First-principles data

HoHg(100)/vanadium pentoxide (001) interface | r2SCAN+rVV10 with HSE06 band edges (remark: this method failed a lab check: a barrier's change between two metals on one substrate; 4f levels left out) | Schottky barrier to the conduction band 0.210 eV | Schottky barrier to the valence band 2.62 eV
rhodium(111)/NbRh₃(111) stack | r2SCAN+rVV10 | work of separation 5.40 J/m2 | shortest interatomic distance across the interface 2.68 angstrom | work function difference (Rh minus NbRh₃) 0.113 eV
iridium(111) on a β-gallia-structured gallium oxide (010) substrate | r2SCAN+rVV10 with HSE06 band edges | Schottky barrier to the conduction band 1.39 eV [measured: Ir on Ga2O3 (β): Schottky barrier for electrons 1.29 eV (n-type, e-beam evaporated contact, ideality factor 1.45, I-V)]
tungsten disulfide (0001)/lithium peroxide (0001) | r2SCAN+rVV10 with HSE06 band edges | E_v(WS₂) - E_v(LiO) -0.0630 eV | E_c(WS₂) - E_c(LiO) -2.92 eV
β-Ga₁.₇₅Al₀.₂₅O₃/β-In₀.₂₅Al₀.₇₅GaO₃ heterostructure, coherently strained to (001)-oriented β-Al₀.₇₅Ga₁.₂₅O₃ | a dielectric-dependent hybrid + SOC | E_c(β-In0.25Al0.75GaO3) - E_c(β-Ga1.75Al0.25O3) 0.201 eV | calculated band gap of β-Ga1.75Al0.25O3 5.41 eV | calculated band gap of β-In0.25Al0.75GaO3 5.61 eV
BaNbO₃(100)/SrHg(110) stack | r2SCAN+rVV10 | work of separation 1.65 J/m2 | shortest interatomic distance across the interface 2.60 angstrom | work function difference (BaNbO₃ minus SrHg) -0.549 eV
PbAl2O4 (Ama2) | DFT-r2SCAN | V/N 14 Å³/atom [measured: volume 14.14 Å³/atom (diffraction)]
sodium sulfide (111)/sodium lutetium sulfide (101̄4), coincidence cell 2 | r2SCAN+rVV10 with HSE06 band edges | E_v(Na₂S) - E_v(NaLuS₂) -0.193 eV | E_c(Na₂S) - E_c(NaLuS₂) 0.145 eV
molybdenum disilicide (101)/tantalum diboride (101̄1) stack | r2SCAN+rVV10 | work of separation 3.73 J/m2 | shortest interatomic distance across the interface 2.04 angstrom | work function difference (MoSi₂ minus TaB₂) 0.605 eV
In0.3125Ga0.6875As/In0.1875Al0.25Ga0.5625As0.875Sb0.125 on GaAs(001) | HSE06 + SOC | E_c(In₀.₁₈₇₅Al₀.₂₅Ga₀.₅₆₂₅As₀.₈₇₅Sb₀.₁₂₅) - E_c(In₀.₃₁₂₅Ga₀.₆₈₇₅As) 0.400 eV | E_v(In₀.₃₁₂₅Ga₀.₆₈₇₅As) - E_v(In₀.₁₈₇₅Al₀.₂₅Ga₀.₅₆₂₅As₀.₈₇₅Sb₀.₁₂₅) -0.0402 eV | calculated band gap of In₀.₃₁₂₅Ga₀.₆₈₇₅As 0.878 eV | calculated band gap of In₀.₁₈₇₅Al₀.₂₅Ga₀.₅₆₂₅As₀.₈₇₅Sb₀.₁₂₅ 1.24 eV
gold(100)–1L-PdSe₂ interface | r2SCAN+rVV10 | unrelaxed W_sep 0.983 J/m2 | sheet-to-surface distance 2.44 angstrom | contact work function 5.17 eV | vacuum-level shift ΔE_vac upon sheet adsorption -0.589 eV
SnSe on PtSSe | r2SCAN+rVV10 with HSE06 band edges (remark: this method failed a lab check: barrier for holes) | E_v(PtSSe) - E_v(SnSe) -1.11 eV
cobalt(0001) on a baddeleyite-structured hafnium oxide (111) substrate | r2SCAN+rVV10 | separation between the metal and substrate slabs 1.72 angstrom
magnesium(0001)/lithium(110) stack | r2SCAN+rVV10 | work of separation 1.18 J/m2 | shortest interatomic distance across the interface 2.79 angstrom | work function difference (Mg minus Li) 0.598 eV
phosphorene on MoTe2 | r2SCAN+rVV10 | binding energy per unit area 18.9 meV/Å^2 | separation between the two sheets 3.66 angstrom | interface dipole Δ 0.121 eV
C₄₉-TiSi₂–silicon(110) interface, with Pd segregated at the interface | r2SCAN with HSE06 band edges (remark: this method failed a lab check: a barrier's change on adding atoms) | Schottky barrier to the conduction band 0.500 eV | Schottky barrier to the valence band 0.619 eV